First-principles data

Compound  Symmetry  Case  Theory  V/N [Å^3/atom]  experiment
Ca3Au3In  Pnma  -  r2SCAN+rVV10  24.0  -
Mg3Ga2S6  R-3m  -  r²SCAN  19.9  -
Ga₅As₃Te₃  Pmm2  -  r2SCAN+rVV10  26.1  -
Hg₄YbCs₇Ge₄Te₁₆  P1  -  HSEsol  36.4  -
Li₄F₃  P4/nmm  -  r²SCAN  10.9  -
Cd₂OSe  I4̄2d  -  r²SCAN  21.6  -
Au₂GeO₃  P2₁2₁2₁  -  r²SCAN  14.6  -
Ti₄N  Pm3̄m  -  r²SCAN  14.4  -
Mo₄Ti₃PtCu₂₄Se₃₂  Cm  -  r²SCAN  22.1  -
K₃VO₄ (potassium orthovanadate)  I4̄2m  -  r2SCAN+rVV10  18.1  volume = 17.82 Å³/atom (diffraction)
RhBi₁₇Y₆O₃₆  P1  ISPIN = 1  r²SCAN  17.2  -
pyrochlore thulium stannate  -  -  r²SCAN  12.4  -